Calculated properties

hexagonal SrPd9Sn2P3 (P6_3/mmc); DFT-r2SCAN; volume: 18.4 Å³ per atom
rhombohedral HfGe2O6 (R3); r²SCAN+rVV10; volume: 11.1 Å³ per atom
tetragonal rutile VO2; DFT-r2SCAN; volume: 9.7 Å³ per atom [expt.: volume 9.77 Å³/atom (diffraction)]
LiTi2Zn2Al (P4/mmm); DFT-PBEsol; volume: 14.8 Å³ per atom